DFT results

Nb2Ti3V4 (space group P-3m1) was studied in GGA-PBEsol, where its volume equals 15 Å³ per atom.
Within GGA-PBEsol, Ba3Sr5Ti8O24 (space group P4/mmm) (+1.5% biaxial strain in the (110) plane) is found to have a volume of 12 Å³ per atom.
Mg3Al2Se6 (space group R3) was studied in r²SCAN, where its volume equals 26 Å³ per atom.
CoCu (space group P4/nmm) (at 10 GPa) was studied in GGA-PBEsol, where its volume equals 10 Å³ per atom.
Within LDA, B1 CaO is found to have a volume of 13 Å³ per atom. Measurements on it find a volume of 13.92 Å³/atom (300 K, diffraction).
MgSc2SiO6 (space group P-6m2) was studied in HSE06, where its volume equals 11 Å³ per atom.
Zn2SnTe3 (space group P-3m1) was studied in MACE-MPA-0 (machine-learned potential), where its volume equals 27 Å³ per atom.
CoPtPdSi3 (space group P4mm) (at 20 GPa) was studied in PET-OMat-S (machine-learned potential), where its volume equals 12 Å³ per atom.
ordered Hg0.6Zn0.4S0.4Te0.6 (space group Imm2) was studied in Stillinger-Weber (force field), where its volume equals 28 Å³ per atom.
Ni4CuSn2Sb (space group I4/mmm) was studied in HSE06, where its volume equals 16 Å³ per atom.
KHgF3 (space group Pm-3m) was studied in GGA-PBEsol, where its volume equals 19 Å³ per atom. In the lab, KHgF3 (Cmmm) shows a volume of 17.15 Å³/atom (diffraction).
Within HSE06, IrNi8 (space group I4/mmm) is found to have a volume of 12 Å³ per atom.
Within MACE-MPA-0 (machine-learned potential), WMn2B4 (space group Immm) is found to have a volume of 8 Å³ per atom.
Within r²SCAN, Gd3Co2Zn (space group P4/mmm) is found to have a volume of 21 Å³ per atom.
CuCrO4 (space group Cmcm) (+0.8% uniaxial strain along [100]) was studied in PET-OMat-S (machine-learned potential), where its volume equals 12 Å³ per atom.
Within MACE-MPA-0+D3(BJ) (machine-learned potential), K2PbCd2Te4 (space group C2/m) is found to have a volume of 34 Å³ per atom.
CH3N3O2S (space group P-1) was studied in r2SCAN+D3(BJ), where its volume equals 11 Å³ per atom. When it is measured, the volume is 11.45 Å³/atom (120 K, diffraction).
SrCa2MoN4 (space group Pmn21) (at 4 GPa) was studied in PET-MAD-S 1.6 (machine-learned potential), where its volume equals 15 Å³ per atom.
ordered Hg0.5Zn0.5S (space group R3m) was studied in AM05, where its volume equals 23 Å³ per atom.
NdSF (space group P4/nmm) was studied in GGA-PBEsol, where its volume equals 17 Å³ per atom. As measured, it has a volume of 17.76 Å³/atom (diffraction).
PbSnO2 (space group Pmmn) was studied in r2SCAN+rVV10, where its volume equals 21 Å³ per atom.
AlNbF8 (space group Amm2) was studied in HSE06+D3 (remark: doubtful: two programs disagree under rev-vdW-DF2), where its volume equals 14 Å³ per atom.
Within LDA, Fe2CoB2 (space group P4/mbm) (remark: doubtful: it relaxed to a cell whose proportions differ from the given one's by over 8%) is found to have a volume of 8 Å³ per atom.
Sc2PtPdGa2 (space group P-6m2) was studied in GGA-PBEsol, where its volume equals 17 Å³ per atom.
Within GGA-PBEsol, TiVB2 (space group Pmc21) (at 10 GPa) is found to have a volume of 9 Å³ per atom.
Ga3InN2As2 (space group Pm) was studied in MACE-MPA-0 (machine-learned potential), where its volume equals 18 Å³ per atom.
Within r²SCAN, ordered Ca4Mg2.5Zn0.5 (space group Cmmm) (at 1 GPa) is found to have a volume of 31 Å³ per atom.
Within r²SCAN, MgCd2Zn3Te6 (space group Cm) (-1.5% biaxial strain in the (010) plane) is found to have a volume of 31 Å³ per atom.
Within HSE06+D3(BJ), ordered GaInSe1.5Te1.5 (space group P2/m) is found to have a volume of 25 Å³ per atom.
Within r2SCAN+D3(BJ), NbSn2Se6 (space group C2/m) (at 0.5 GPa) is found to have a volume of 25 Å³ per atom.
Within r²SCAN, CdZn4O5 (space group Immm) (+3% uniaxial strain along [010]) is found to have a volume of 11 Å³ per atom.
gamma′-NbCo3 (+1.6% uniaxial strain along [001]) was studied in GGA-PBEsol, where its volume equals 12 Å³ per atom.